SevenNet-l3i5 (machine-learned potential) predicts that Mg2SnPCl3 (P4/mmm) has an atomic volume of 22.8 Å^3/atom.
PET-OMat-S (machine-learned potential) gives Mg$_4$S$_2$SeTe (P3m1) a bulk modulus of 45 GPa.
PBE+D3(BJ) predicts that W$_4$SSe$_7$ (P3m1) has a cell parameter a of 3.261 Å, a c-axis lattice parameter of 25.39 Å, a volumetric mass density of 9.377 g/cc, an avg. NN distance r$_{NN}$ of 2.513 Å, a shortest S–neighbor distance in the first coordination shell of 2.423 Å and a distance from S to its farthest first-shell neighbor of 2.423 Å.
MEAM (force field) predicts that NiFe$_2$ (I4/mmm) has an atomic volume of 11.6 Å^3/atom.
DFT (PBEsol) predicts that rock salt strontium oxide (Fm-3m) has a static dielectric constant κ of 19.4. Experiment gives it a static permittivity of 13.
PBE+D3(BJ) gives GaBNSb (P-6m2) a volumetric mass density of 4.919 g/cc, an avg. NN distance r$_{NN}$ of 2.028 Å, a cell parameter a of 3.513 Å, a c-axis lattice parameter of 6.831 Å and an average nearest-neighbor distance at the 3-coordinate Sb site of 2.028 Å.
hybrid DFT (HSE06) gives GeSiO$_4$ (C2) (+2% (010) biaxial strain) a calculated smallest direct gap of 5.562 eV.
TASK gives BST50 (R3m) (+2% (0001) biaxial strain) a calculated smallest direct gap of 3.067 eV. In experiments on BaSrTi2O6 (alloy, Pm-3m), the smallest direct gap is 3.96 eV (film, optical transmittance).
DFT (r2SCAN) gives PrBi$_2$O$_4$Cl (P4/mmm) (remark: doubtful: it includes the strain energy of another functional's geometry) a ΔE$_f$ of -2.24 eV per atom.
r2SCAN+D4 predicts that AgAuO (Cmme) has an electron band mass of 0.49 m_e.
rev-vdW-DF2 predicts that PbCdSe$_2$ (P-6m2) (keeping the PbZnSe$_2$ lattice) has a DOS near E$_F$ (about ±0.2 eV) of 0.405 states/eV per atom.
DFT (PBEsol) gives W3MoO12 (P4) (remark: doubtful) a direction-averaged hole mass m$_h$ (harmonic mean) of 1.778 m_e.